Task: estimate the r2SCAN result for NpPtSb (F-43m, cubic).
Answer: heat of formation -1.1 eV/atom

Task: estimate the r2SCAN result for NaBiWMoO8 (I-4, tetragonal).
Answer: heat of formation -2.1 eV/atom

Task: estimate the r²SCAN+rVV10 result for C10H13NO2S (P-1, triclinic).
Answer: heat of formation -0.2 eV/atom

Task: estimate the r2SCAN result for Ca2PdZn2 (Immm, orthorhombic).
Answer: heat of formation -0.5 eV/atom

Q: What does r²SCAN+U give for AcPuO5 (Immm, orthorhombic)?
A: The heat of formation is -2.9 eV/atom.

Q: What does r2SCAN give for Mg4Ir2GaSi (P-6m2, hexagonal)?
A: The heat of formation is -0.6 eV/atom.

Task: estimate the r²SCAN+rVV10 result for KSrBr3 (R-3, rhombohedral).
Answer: heat of formation -2.2 eV/atom

Task: estimate the r2SCAN result for CaZn3 (Cmcm).
Answer: heat of formation -0.3 eV/atom

Q: What does r²SCAN+rVV10 give for Sn(HF2)F3 (C2/c)?
A: The heat of formation is -2.3 eV/atom.

Task: estimate the r2SCAN result for MgZrZn4 (P6/mmm, hexagonal).
Answer: heat of formation -0.3 eV/atom

Task: estimate the r2SCAN result for NaPdAlF6 (P-31c, trigonal).
Answer: heat of formation -2.9 eV/atom

Q: What does r2SCAN give for Na2YF6 (P-62m, hexagonal)?
A: The heat of formation is -3.3 eV/atom.

Task: estimate the r²SCAN+rVV10 result for Y4Se3 (R-3m).
Answer: heat of formation -1.7 eV/atom

Task: estimate the r2SCAN result for La4ZnGeO (Cmcm, orthorhombic).
Answer: heat of formation -1.2 eV/atom

Task: estimate the r²SCAN+rVV10 result for SrCdCl4 (I41/a, tetragonal).
Answer: heat of formation -2.2 eV/atom

Task: estimate the r2SCAN result for CaPd4Si2 (P42/mnm, tetragonal).
Answer: heat of formation -0.8 eV/atom

Task: estimate the r²SCAN+rVV10 result for Cs2TlInBr6 (P21/c).
Answer: heat of formation -1.5 eV/atom

Q: What does r²SCAN+rVV10 give for Ba2TeSe2 (I4/mmm, tetragonal)?
A: The heat of formation is -1.9 eV/atom.

Q: What does r²SCAN+U give for LiNpSb2O8 (Cmmm, orthorhombic)?
A: The heat of formation is -2.2 eV/atom.

Task: estimate the r2SCAN result for AcTi4S8 (R-3m).
Answer: heat of formation -1.8 eV/atom

Q: What does r²SCAN+rVV10 give for La3GaTe2 (Fddd)?
A: The heat of formation is -1.5 eV/atom.

Q: What does r2SCAN give for Ta2Mn21C6 (Fmm2, orthorhombic)?
A: The heat of formation is 0.0 eV/atom.

Q: What does r2SCAN give for Ag3SiF8 (C222, orthorhombic)?
A: The heat of formation is -2.1 eV/atom.

Q: What does r2SCAN give for Ag7PSe6 (P213)?
A: The heat of formation is -0.2 eV/atom.

Q: What does r2SCAN give for Nb2W3Mo6 (C2/m)?
A: The heat of formation is 0.0 eV/atom.

Task: estimate the r2SCAN result for HfZr2Ni4Bi4 (I-42m, tetragonal).
Answer: heat of formation -0.4 eV/atom

Q: What does r2SCAN give for Sc2RhCu (Fm-3m)?
A: The heat of formation is -0.7 eV/atom.

Q: What does r²SCAN+rVV10 give for NaCmPo2 (R-3m, rhombohedral)?
A: The heat of formation is -1.2 eV/atom.

Task: estimate the r2SCAN result for CrNi15Sb4 (P4/mmm).
Answer: heat of formation -0.1 eV/atom

Task: estimate the r2SCAN result for TaB2 (I41/amd, tetragonal).
Answer: heat of formation -0.7 eV/atom
Experiment gives TaB2 (hexagonal, P6/mmm) a formation enthalpy of -209.2 kJ/mol (298 K).

Task: estimate the r2SCAN result for RaPt2S4 (P21/m, monoclinic).
Answer: heat of formation -1.0 eV/atom

Q: What does r²SCAN+rVV10 give for ZrTe2 (R-3m, rhombohedral)?
A: The heat of formation is -1.0 eV/atom.
In experiments on ZrTe2 (P-3m1), the formation enthalpy is -294.1 kJ/mol (powder, 298.15 K, fluorine combustion calorimetry).